Computed values

| Compound | Space group | Case | Theory | Result | experiment |
|---|---|---|---|---|---|
| ScFe6Ga6 | Immm | - | LDA | ρ_calc 7.983 g/cm^3; ⟨d_NN⟩ 2.466 Å; unit-cell parameter a 4.868 Å; cell parameter along the b axis 8.145 Å; unit-cell parameter c 8.376 Å; average nearest-neighbor distance at the 20-coordinate Sc site 3.015 Å | a = 5.009, b = 8.431, c = 8.613 Å (diffraction, on the paper's own axes) |
| TiSiO₄ | F4̄3m | +1.5% biaxial strain in the (001) plane | PBE | ρ_calc 1.837 g/cm^3; ⟨d_NN⟩ 1.666 Å; shortest Ti–X distance (X in the first shell) 1.815 Å; largest Ti–ligand distance in the first coordination shell 1.815 Å; strain component in the direction normal to (001) -2.259 % | - |